Computed values

| Crystal | Symmetry | Case | Theory | Computed band gap E_g [eV] | experiment |
|---|---|---|---|---|---|
| cubic CaTiO3 | Pm-3m, No. 221 | - | DFT (PBE) | 1.82 | CaTiO3 (perovskite, Pnma): band gap = 3.5 eV (approximate) |
| Au2P3 | C2/m | - | LAK | 0.00 | - |
| HfTaTe4 | P2/m, No. 10 | - | r2SCAN+D3(BJ) | 0.00 | - |
| Rb2CaSnCl5Br | Amm2, No. 38 | - | DFT (LDA) | 2.50 | - |
| Sn2GeSi3P6 | - | free-standing 2D crystal | PBE0@PBE | 2.84 | - |
| GeSi2N4 | P21/m | (010) surface, 4.4 Å film | HSE06@PBE | 1.84 | - |
| ordered Sn0.625Si0.25Ge0.125 | I-42m, No. 121 | - | PBE+D3 | 0.00 | - |
| 3R-MoSe2 | R3m, No. 160 | free-standing 2D crystal, 3 monolayers | rev-vdW-DF2 | 1.05 | MoSe2 (3-layer polytype, R3m): optical gap = 1.4 eV (nanostructure, 2 layers, 4 K, photoluminescence) |
| MoSSe | Imm2, No. 44 | - | vdW-DF2 | 0.74 | MoSSe (P3m1): optical gap = 1.78 eV (film, 1 layer, 0 K, photoluminescence of the neutral exciton) |
| lonsdaleite Si | - | (11-20) slab, H-terminated 5.7 Å slab | DFT (PBE) | 2.20 | bulk Si (4H, P63/mmc): optical gap = 1.2 eV (single crystal) |
| La3YTa2Nb2O16 | C2, No. 5 | - | DFT (PBEsol) | 3.70 | - |
| SnSi3 | Pmn21 | (100) surface, 6.0 Å film, hydrogen-capped | HSE06@PBE | 2.04 | - |
| CrSBr | Pmmn, No. 59 | free-standing 2D crystal, 1 layer thick | hybrid DFT (HSE06) | 1.94 | CrSBr (Pmmn): optical gap = 1.32 eV (film, 7 layers, 4 K, micro-photoluminescence) |
| In3GaAl2N6 | Cm | - | hybrid DFT (HSE06) | 2.04 | - |
| CdI2-type HfS2 | - | free-standing 2D crystal, 1 layer thick | HSE06@PBE | 2.13 | bulk HfS2 (P-3m1): band gap = 1.96 eV (indirect) |
| GeC7 | Amm2 | - | PBE0@PBE | 2.65 | - |
| Y3InN4 | Pmmm | - | revPBE | 0.81 | - |
| orthorhombic NaTaO3 | Pnma, No. 62 | (001) slab, slab thickness = 11.1 Å | DFT (PBE) | 3.00 | bulk NaTaO3 (perovskite, Pnma): band gap = 4.0 eV (powder, diffuse reflectance) |
| Li2NaAgS2 | P-4m2, No. 115 | - | WC | 1.46 | - |
| NaCl-type YS | - | - | DFT (LDA) | 0.00 | band gap = 0 eV (a metal, no gap) |
| Sn2Pt2S7Se | Cm | sheet, 1 layer | HSE06@PBE | 2.41 | - |
| stishovite (SiO2) | - | (001) slab, slab thickness = 4.0 Å | HSE06@PBE | 3.84 | bulk SiO2 (P42/mnm): optical gap = 8.75 eV (single crystal, 290 K, optical absorption threshold) |
| CsPbBr3 | I4/mcm, No. 140 | (100) slab, slab thickness = 4.0 Å | DFT (PBE) | 1.74 | - |
| zinc-blende GaAs | F-43m | (110) surface, 16.3 Å film | HSE06@PBE | 1.26 | bulk GaAs (cubic, F-43m): band gap = 1.4 eV (298 K) |
| Co3NiCu | Imm2, No. 44 | (010) slab, slab thickness = 5.3 Å | DFT (PBE) | 0.00 | - |
| Si3C5 | P-43m | - | DFT (PBE) | 1.36 | - |
| ordered InTe0.25S0.75 | - | free-standing 2D crystal | hybrid DFT (HSE06) | 2.08 | - |
| YAl3N4 | Cmmm, No. 65 | - | HSE03 | 2.67 | - |
| Li2GaPTe | P4/mmm | (110) surface, 5.1 Å film | DFT (PBE) | 0.00 | - |
| Sc2AlN3 | - | (10-10)-oriented film, ≈8-Å-thick layer, film plane {211} in the underlying cubic frame, outermost Sc exchanged for Lu | RPBE | 0.51 | - |
| rock-salt BaSe | Fm-3m | (001) surface, 6.6 Å film | HSE06@PBE | 2.97 | bulk BaSe (Fm-3m): band gap = 3.58 eV |
| ordered In0.5Al0.5P | P3m1, No. 156 | (11-20) slab, slab thickness = 6.0 Å | HSE06@PBE | 1.82 | In0.5Al0.5P (alloy, F-43m): smallest direct gap = 2.69 eV (film, 5 K) |